Calculated properties

compound; space group; system; functional; remark; result; experimental value
elemental nitrogen; Immm; under 3 GPa pressure; HSE06+D3; -; "cell parameter a 3.314 Å; unit-cell edge length b 4.296 Å; lattice parameter c 4.416 Å; density 1.480 g/cc; mean nearest-neighbour (NN) spacing 1.101 Å; distance from nitrogen to the closest atom in its first coordination shell 1.101 Å"; N2 (solid, Pa-3) at ambient pressure: density = 1.026 g/cm³ (solid at low temperature)
CoPd3; Pmmn; parallel spins; DFT (PBEsol); -; "cell parameter a 4.383 Å; unit-cell edge length b 5.368 Å; lattice parameter c 4.668 Å; density 11.43 g/cc; mean nearest-neighbour (NN) spacing 2.656 Å"; -
FeGaO4; I41md; +1.6% biaxial strain in the (001) plane; DFT (r2SCAN); -; "cell parameter a 6.366 Å; lattice parameter c 5.736 Å; density 5.416 g/cc; mean nearest-neighbour (NN) spacing 1.836 Å; distance from gallium to the closest atom in its first coordination shell 1.951 Å; longest Ga bond length in the first coordination shell 1.958 Å"; -
Pt3Ag7; C2/m; -; DFT (r2SCAN); -; "cell parameter a 14.55 Å; unit-cell edge length b 4.058 Å; lattice parameter c 5.714 Å; density 13.47 g/cc; mean nearest-neighbour (NN) spacing 2.834 Å; angle β between the conventional lattice vectors a and c 101.7 deg"; -
FeNi5; Cmmm; -; DFT (PBEsol); -; "cell parameter a 3.480 Å; unit-cell edge length b 10.38 Å; lattice parameter c 3.491 Å; density 9.199 g/cc; mean nearest-neighbour (NN) spacing 2.442 Å"; -
MnP-type palladium monogermanide; Pnma; biaxial ε_∥ = -2.4%, (001) plane; DFT (r2SCAN); -; "cell parameter a 5.614 Å; unit-cell edge length b 3.497 Å; lattice parameter c 6.438 Å; density 9.409 g/cc; mean nearest-neighbour (NN) spacing 2.479 Å; distance from palladium to the closest atom in its first coordination shell 2.479 Å"; PdGe (Pnma): a = 5.782, b = 3.481, c = 6.259 Å (diffraction, on the paper's own axes)
Cu4ZnCdSi2S4Se4; P1; uniaxially strained by +1% along [010]; DFT (r2SCAN); -; "cell parameter a 6.581 Å; unit-cell edge length b 6.698 Å; lattice parameter c 7.721 Å; density 4.803 g/cc; mean nearest-neighbour (NN) spacing 2.261 Å; distance from sulfur to the closest atom in its first coordination shell 2.140 Å"; -
D019 WIr3; P63/mmc; -; DFT (r2SCAN); -; "cell parameter a 5.520 Å; lattice parameter c 4.404 Å; density 21.73 g/cc; mean nearest-neighbour (NN) spacing 2.717 Å; distance from iridium to the closest atom in its first coordination shell 2.717 Å; longest Ir bond length in the first coordination shell 2.765 Å"; a = 5.496, c = 4.39 Å (diffraction)
MgZn3W4O16; C2; -; DFT (r2SCAN); -; "cell parameter a 9.366 Å; unit-cell edge length b 11.43 Å; lattice parameter c 6.770 Å; density 7.614 g/cc; mean nearest-neighbour (NN) spacing 1.878 Å; angle β between the conventional lattice vectors a and c 133.2 deg"; -
LiH3O2; C2/m; biaxial ε_∥ = -1.5%, (001) plane; HSE06+D3; -; "cell parameter a 7.162 Å; unit-cell edge length b 8.069 Å; lattice parameter c 3.141 Å; density 1.619 g/cc; mean nearest-neighbour (NN) spacing 1.146 Å; distance from oxygen to the closest atom in its first coordination shell 0.966 Å"; "LiH3O2 (C2/m): a = 7.37, b = 8.26, c = 3.19 Å (diffraction, on the paper's own axes); unstrained LiH3O2 (monoclinic, C2/m): density = 1510 kg/m³, or 1.51 g/cm³ (298 K)"
TiTa3C2; C2/m; -; DFT (r2SCAN); -; "cell parameter a 9.861 Å; unit-cell edge length b 6.194 Å; lattice parameter c 7.282 Å; density 12.46 g/cc; mean nearest-neighbour (NN) spacing 2.177 Å; angle β between the conventional lattice vectors a and c 132.5 deg"; -
Ba6Zn2HgIn3; Immm; -; DFT (r2SCAN); doubtful: the k-mesh, or the interpolation on it, may be too coarse; "cell parameter a 5.932 Å; unit-cell edge length b 8.413 Å; lattice parameter c 17.80 Å"; -
CaFeSi2; Cmcm; under 5 GPa pressure; DFT (PBEsol); -; "cell parameter a 4.059 Å; unit-cell edge length b 16.32 Å; lattice parameter c 3.828 Å; density 3.983 g/cc; mean nearest-neighbour (NN) spacing 2.423 Å; distance from iron to the closest atom in its first coordination shell 2.231 Å"; -
Mn4NiAl5; P4/mmm; -; DFT (r2SCAN); -; "cell parameter a 2.737 Å; lattice parameter c 17.46 Å; density 5.248 g/cc; mean nearest-neighbour (NN) spacing 2.589 Å"; -
EuCuSF; P4/nmm; uniaxially strained by +2% along [001]; DFT (PBEsol); -; "cell parameter a 3.811 Å; lattice parameter c 8.636 Å; density 7.060 g/cc; mean nearest-neighbour (NN) spacing 2.420 Å; distance from sulfur to the closest atom in its first coordination shell 2.391 Å; longest S bond length in the first coordination shell 2.391 Å"; unstrained EuCuSF (P4/nmm): a = 3.947, c = 8.643 Å
Cd4HgZnTe6; P3m1; uniaxially strained by +2% along [0001]; hybrid DFT (HSE06); -; "cell parameter a 4.559 Å; lattice parameter c 23.07 Å; density 5.923 g/cc; mean nearest-neighbour (NN) spacing 2.803 Å; distance from tellurium to the closest atom in its first coordination shell 2.695 Å; longest Te bond length in the first coordination shell 2.869 Å"; -